Simulation summary

At the MACE-MPA-0 (machine-learned potential) level, fct CoPt (-1.2% [110] uniaxial strain) (remark: without LO-TO splitting) shows a highest Γ-point phonon frequency of 192 cm-1.
According to PET-OMat-S (machine-learned potential), rhombohedral Sc2ZnO4 [No. 160] (remark: without LO-TO splitting) has a highest Γ-point phonon frequency of 637 cm-1.
According to DFT (PBEsol), trigonal YScAlN3 [No. 156] (remark: without LO-TO splitting) has a highest Γ-point phonon frequency of 660 cm-1.
At the PET-OMat-S (machine-learned potential) level, tetragonal HfNiSi [No. 129] (remark: without LO-TO splitting) shows a highest Γ-point phonon frequency of 367 cm-1.
At the HSE03+SOC level, tetragonal AgCuZnSiTe4 [No. 82] (remark: without LO-TO splitting) shows a highest Γ-point phonon frequency of 351 cm-1.
At the r2SCAN meta-GGA level, monoclinic AlNbO4 [No. 14] (constrained to the ScNbO4 lattice) (remark: without LO-TO splitting) shows a highest Γ-point phonon frequency of 738 cm-1.
At the MACE-MPA-0+D3(BJ) (machine-learned potential) level, Al2S3 [C2/m] (remark: without LO-TO splitting) shows a highest Γ-point phonon frequency of 520 cm-1.
At the r2SCAN meta-GGA level, rhombohedral Hg2Zn2SSe3 [No. 160] (remark: without LO-TO splitting) shows a highest Γ-point phonon frequency of 275 cm-1.
At the HSE06 hybrid DFT level, monoclinic In2Ga2S5Se [No. 5] (-3% [100] uniaxial strain) (remark: without LO-TO splitting) shows a highest Γ-point phonon frequency of 364 cm-1.
At the r2SCAN meta-GGA level, rhombohedral NaFe2IO6 [No. 146] (remark: without LO-TO splitting) shows a highest Γ-point phonon frequency of 676 cm-1.
In experiments on unstrained BaO2 (I4/mmm), the highest zone-centre phonon is 843 cm⁻¹ (powder, Raman). According to r2SCAN meta-GGA, tetragonal BaO2 ([001]–[110] shear strain: +1.5%) (remark: without LO-TO splitting) has a highest Γ-point phonon frequency of 911 cm-1.
At the r2SCAN meta-GGA level, Sc2RuAl [Fm-3m] (remark: without LO-TO splitting) shows a highest Γ-point phonon frequency of 326 cm-1.
At the r2SCAN meta-GGA level, rhombohedral Hg7S2Te5 [No. 160] (remark: without LO-TO splitting) shows a highest Γ-point phonon frequency of 246 cm-1.
At the DFT (PBEsol) level, Ca2AuO2Cl [R-3m] (remark: without LO-TO splitting) shows a highest Γ-point phonon frequency of 605 cm-1.
According to DFT (PBEsol), BaSr3Zn2 [P4mm] (+1% uniaxial strain along [001]) (remark: without LO-TO splitting) has a highest Γ-point phonon frequency of 114 cm-1.
At the r2SCAN meta-GGA level, orthorhombic K3AlP2 [No. 72] (biaxial ε∥ = +1.6%, (001) plane) (remark: without LO-TO splitting) shows a highest Γ-point phonon frequency of 368 cm-1.
According to DFT (PBEsol), rhombohedral Y2Rh3Si [No. 166] (remark: without LO-TO splitting) has a highest Γ-point phonon frequency of 348 cm-1.
According to r2SCAN meta-GGA, tetragonal LaLuCu2O2Se2 [No. 99] (constrained to the LaLuCu2O2Te2 lattice) (remark: without LO-TO splitting) has a highest Γ-point phonon frequency of 449 cm-1.
According to r²SCAN+D4, tetragonal Ga4Al2P3As3 [No. 115] (remark: without LO-TO splitting) has a highest Γ-point phonon frequency of 446 cm-1.
At the MACE-MPA-0 (machine-learned potential) level, TiMn2Ga [Fm-3m] (-1.2% biaxial strain in the (001) plane) (remark: without LO-TO splitting) shows a highest Γ-point phonon frequency of 251 cm-1.
According to r2SCAN meta-GGA, rhombohedral Ti3N4 [No. 166] (remark: without LO-TO splitting) has a highest Γ-point phonon frequency of 715 cm-1.
According to BEEF-vdW, orthorhombic Hf2P2TeSe [No. 44] (remark: without LO-TO splitting) has a highest Γ-point phonon frequency of 298 cm-1.
At the r²SCAN+D4 level, tetragonal Mg2CdZnSe4 [No. 115] (remark: without LO-TO splitting) shows a highest Γ-point phonon frequency of 337 cm-1.
At the DFT (PBEsol) level, LaPtSbO6 [P312] (-1.6% biaxial strain in the (0001) plane) (remark: without LO-TO splitting) shows a highest Γ-point phonon frequency of 669 cm-1.
At the DFT (PBEsol) level, PbCd2SSe2 [P3m1] (remark: without LO-TO splitting) shows a highest Γ-point phonon frequency of 214 cm-1.
According to r2SCAN meta-GGA, LaRh2Si2N [I4/mmm] (+1.5% biaxial strain in the (100) plane) (remark: without LO-TO splitting) has a highest Γ-point phonon frequency of 910 cm-1.
At the DFT (PBEsol) level, MnFeAl2 [P4/mmm] (+2% biaxial strain in the (100) plane) (remark: without LO-TO splitting) shows a highest Γ-point phonon frequency of 340 cm-1.
According to HISS, rhombohedral Y2In2BN5 [No. 166] (remark: without LO-TO splitting) has a highest Γ-point phonon frequency of 767 cm-1.
At the DFT (PBEsol) level, tetragonal Ti2VZn [No. 123] (remark: without LO-TO splitting) shows a highest Γ-point phonon frequency of 274 cm-1.
At the PET-MAD-S 1.6 (machine-learned potential) level, orthorhombic LiCN [No. 62] (remark: doubtful: it relaxed to a cell whose proportions differ from the given one's by over 8%; without LO-TO splitting) shows a highest Γ-point phonon frequency of 2135 cm-1.
Experiment gives unstrained TaS2 (2H, P63/mmc) a highest zone-centre phonon of 400 cm⁻¹ (Raman spectroscopy). According to HSE06+D3(BJ), rhombohedral TaS2 [No. 166] (under uniaxial strain of -2.4% in the [1-100] direction, other dimensions fixed) (remark: without LO-TO splitting) has a highest Γ-point phonon frequency of 408 cm-1.
According to DFT (PBEsol), tetragonal GaAsO4 [No. 141] (remark: without LO-TO splitting) has a highest Γ-point phonon frequency of 884 cm-1.